Experimentally, unstrained HfO2 (monoclinic, P21/c) has a band gap of 5.54 eV (single crystal, optical measurement quoted from earlier work). Calculations on HfO2 (Pca21) (-3% uniaxial strain along [001]) with evGW0@r²SCAN yield a theoretical bandgap of 6.46 eV.
Calculations on Ag2SnSSe2 (Cmc21, No. 36) with HSE06 yield a theoretical bandgap of 0.86 eV.
With AM05, we obtain for VRuCoSi3 (R3m) (+2% biaxial strain in the (0001) plane, other dimensions held) a theoretical bandgap of 0.00 eV.
With r²SCAN+D3(BJ), we obtain for Hf4N2AsTe (P-6m2, No. 187) (on the lattice of Hf4C2AsTe) a theoretical bandgap of 0.00 eV.